Calculated properties

In the lab, As2Se3 (P21/c) at ambient pressure shows a volume of 25.62 Å³/atom (diffraction). We ran PBEsol+D3 on As2Se3 (P-3m1) (at 2 gigapascals) and found that its volume is 22.2 Å³ per atom.
In experiments on unstrained Bi2Se3 (R-3m), the volume is 28.38 Å³/atom (diffraction). We ran r2SCAN+D3(BJ) on rhombohedral Bi2Se3 (uniaxial strain ∥ [11-20]: +2.4%) and found that its volume is 29.2 Å³ per atom.
We ran r2SCAN on TaWRu4Rh2 (P4/mmm) and found that its volume is 14.3 Å³ per atom.
We ran MS-PBEl on MAX-phase V2GaC and found that its volume is 11.8 Å³ per atom.
When SrMg4S5 (C2/m) is calculated with MACE-MPA-0 (machine-learned potential), the volume is 19.8 Å³ per atom.
We ran HSE06 on In3SbTe2 (Immm) and found that its volume is 29.1 Å³ per atom.
We ran PET-OMat-S (machine-learned potential) on NaLiClI (Cc) and found that its volume is 31.2 Å³ per atom.
When ZrTaNb2N4 (P3m1) is calculated with HSE06, the volume is 10.8 Å³ per atom.
When V2Ru5Ir (Amm2) is calculated with r2SCAN+D3(BJ)-ATM, the volume is 13.4 Å³ per atom.
We ran PBEsol on Sc2Ru3Sn (P-3m1) and found that its volume is 15.9 Å³ per atom.
We ran r2SCAN+D3(BJ) on Bi2Se2IBr (Pm) and found that its volume is 34.0 Å³ per atom.
When Ga2AlAsS3 (Cm) is calculated with HSE06, the volume is 22.8 Å³ per atom.
We ran HSE06 on ZrPbO4 (I-4m2) and found that its volume is 15.0 Å³ per atom.
When In5N4Sb (I-4) is calculated with PET-OMat-S (machine-learned potential), the volume is 19.0 Å³ per atom.
When MoRu3 (P63/mmc) is calculated with SevenNet-l3i5 (machine-learned potential), the volume is 14.4 Å³ per atom.
We ran r2SCAN+rVV10+SOC on Sb2SSe2 (C2/m) and found that its volume is 26.1 Å³ per atom.
When Ni4Ag4Ge (I4/mmm) is calculated with HISS (remark: doubtful: it relaxed to a cell whose proportions differ from the given one's by over 8%), the volume is 15.4 Å³ per atom.
As measured, CaSiN2 (Pbca) has a volume of 12.11 Å³/atom (150 K, diffraction). When CaSiN2 (Cmce) is calculated with r2SCAN, the volume is 12.5 Å³ per atom.
We ran HSE06 on YZrIr2Al (F222) and found that its volume is 19.8 Å³ per atom.
When P2O2Se (I4/mmm) is calculated with SevenNet-0 (machine-learned potential), the volume is 11.7 Å³ per atom.
When Ta2W2O11 (R-3m) is calculated with HSE06+D3, the volume is 15.8 Å³ per atom.
Measurements on unstrained BaO2 (I4/mmm) find a volume of 16.52 Å³/atom (diffraction). When tetragonal BaO2 (uniaxial strain ∥ [110]: +1.5%) is calculated with PBEsol, the volume is 16.2 Å³ per atom.
We ran BLYP on BaPd2Al3 (P6/mmm) (remark: doubtful: it relaxed to a cell whose proportions differ from the given one's by over 8%) and found that its volume is 21.7 Å³ per atom.
When In2PSb (Cm) is calculated with r2SCAN, the volume is 30.1 Å³ per atom.
When Ca2MgTe2S (Immm) is calculated with HSE06, the volume is 27.6 Å³ per atom.
When Ti3Mo3IrAl (R3) is calculated with rev-vdW-DF2, the volume is 15.5 Å³ per atom.
When CaMn2P2 (P-3m1) (uniaxial strain ∥ [0001]: +1.5%) is calculated with HISS (remark: doubtful), the volume is 21.4 Å³ per atom.
We ran LDA on K2MgBrClI2 (Immm) and found that its volume is 30.7 Å³ per atom.
We ran HISS on Sc2C (R-3m) and found that its volume is 17.5 Å³ per atom.
When Cd5Ag (P-6m2) is calculated with HSE06, the volume is 20.9 Å³ per atom.
When BaIr2BP (I4mm) is calculated with LDA, the volume is 17.9 Å³ per atom.
When IrPdCuGa (F-43m) (-2% biaxial strain parallel to (001)) is calculated with HSE06, the volume is 13.3 Å³ per atom.